monoclinic BaAl4Se7 (Pc) by optB86b-vdW => average volume per atom 26.3 Å3/atom [measured: volume = 25.32 Å³/atom (93 K, diffraction)]
ZnSc2S4 thiospinel by PBE+D3 => average volume per atom 20.2 Å3/atom
cotunnite (plumbous chloride) by rev-vdW-DF2 => average volume per atom 26.2 Å3/atom [measured: volume = 25.91 Å³/atom (diffraction)]
orthorhombic Cs2CdGe3Se8 (P2_12_12_1) by optB86b-vdW => average volume per atom 30.9 Å3/atom [measured: volume = 31.10 Å³/atom (293 K, diffraction)]
stibnite diantimony trisulfide by r2SCAN0 => average volume per atom 26.0 Å3/atom [measured: volume = 24.36 Å³/atom (diffraction)]
orthorhombic Sr2SnSe5 (P2_12_12) by MS2 => average volume per atom 27.3 Å3/atom [measured: volume = 26.99 Å³/atom (293 K, diffraction)]
CaMgSi (Pnma) by PBE0 => average volume per atom 22.8 Å3/atom [measured: volume = 22.93 Å³/atom (296 K, diffraction)]
ScNi (Pm-3m) by revPBE => average volume per atom 16.3 Å3/atom [measured: volume = 15.94 Å³/atom (diffraction)]
LiEuPSe4 (Ama2) by rVV10 => average volume per atom 25.7 Å3/atom
monoclinic CsSbSe2 (P2_1/c) by DFT (r2SCAN) => average volume per atom 36.9 Å3/atom [measured: volume = 35.65 Å³/atom (diffraction)]
orthorhombic BaHgS2 (Pmc2_1) by BEEF-vdW => average volume per atom 29.5 Å3/atom [measured: volume = 27.86 Å³/atom (296 K, diffraction)]
monoclinic titanium trisulphide (P2_1/m) by r2SCAN-L => average volume per atom 19.2 Å3/atom [measured: volume = 18.12 Å³/atom (293 K, diffraction)]
rock salt baria (Fm-3m) by r2SCAN+D3 => average volume per atom 21.1 Å3/atom
B2 YAu (Pm-3m) by BEEF-vdW => average volume per atom 23.9 Å3/atom [measured: volume = 22.54 Å³/atom (diffraction)]
cubic cadmium thioindate (Fd-3m) by DFT (PBE) => average volume per atom 23.9 Å3/atom [measured: volume = 22.48 Å³/atom (diffraction)]
cubic CaZrO3 (Pm-3m) by revPBE+D3 => average volume per atom 13.9 Å3/atom [measured: volume = 12.99 Å³/atom (diffraction)]